Crystal	Symmetry	Case	observed	Method	Remark	Computed band-gap energy [eV]
BaSrAgSb	F-43m	in the unit cell of BaSrAgBi	-	HLE17	-	0.52
ordered InSb0.5As0.5	P-4m2	under uniaxial strain of -1% in the [110] direction	InSb0.5As0.5 (alloy, zinc blende, F-43m): band gap = 0.11 eV (film, 5 K, magneto-infrared transmission)	DFT-r2SCAN	-	0.00
Ni3PtAu2Cu9	Cm	-	-	vdW-DF-C09	-	0.00
La4Hf2O	I4/mmm	-	-	BEEF-vdW	-	0.00
CuCd2GaS4	Pmn21	-	-	DFT (LDA)	-	0.54
BaSi2	P4332	+1.2% (001) biaxial strain	unstrained BaSi2 (Pnma): band gap = 1.3 eV	GW (G0W0@r2SCAN)	doubtful	0.32
VSn3Se5Te3	P3m1	-	-	PBEsol+DMFT	-	0.00
CoPt5Zn4	P4/mmm	ε_biax = +1% in the (001) plane, all other strains zero	-	DFT-HSE06	-	0.00
Mn3Fe3Ga2	Pmmm	-	-	PBEsol+DMFT	-	0.00
NbCl5	P63/mmc	-	NbCl5 (C2/m): band gap = 2.7 eV	PBE0	-	4.65
SrAu2Ga2	Fddd	in the unit cell of SrRh2Ga2	-	DFT-HSE06	-	0.00
ZrMo2O8	P-3m1	under uniaxial strain of -1% in the [1-100] direction	-	AK13	-	3.69
La4Ti3O12	R-3	ε_biax = -3% in the (11-20) plane, all other strains zero	unstrained La4Ti3O12 (R-3): band gap = 3.95 eV (powder, diffuse reflectance onset)	DFT-HSE06	-	4.38
C10H8Br2F2Sb2Pt	P-1	-1% (100) biaxial strain	-	HSE06+D3	-	0.95
Pt7Ni	Fm-3m	-2% uniaxial strain along [111]	-	optB86b-vdW	-	0.00
Sc4C3	I-43d	-0.8% (110) biaxial strain	-	DFT-r2SCAN	-	0.53